Os2Hg2O7 (Fd-3m): theory against experiment

Lattice constant a
- experiment: 10.249 Å (cubic pyrochlore, 300 K, powder XRD)
- experiment: 10.245 Å (cubic pyrochlore, 300 K, powder XRD on crushed crystal)
- calculated, PBE: 10.37 Å

Debye temperature
- experiment: 270.2 K (cubic pyrochlore, calorimetric, heat capacity)
- experiment: 270 K (from the low-temperature heat capacity, on an aggregate of small crystals)
- calculated, r2SCAN: 405 K